Simulation summary

With PBEsol, we obtain for tetragonal TiCr2Ga5 (I4/mmm, #139) (remark: not the ground state) a volume of 14.1 Å³/atom.

With r2SCAN, we obtain for Ta3CdN (Cmcm) a volume of 15.6 Å³/atom.

With vdW-DF3-opt1, we obtain for tetragonal Hf2Ge (I4/mcm, #140) (+3% uniaxial strain along [110]) a volume of 19.0 Å³/atom.

Experiment gives HgO (Imm2) a volume of 16.13 Å³/atom (diffraction). With r2SCAN, we obtain for HgO (R3m) a volume of 17.6 Å³/atom.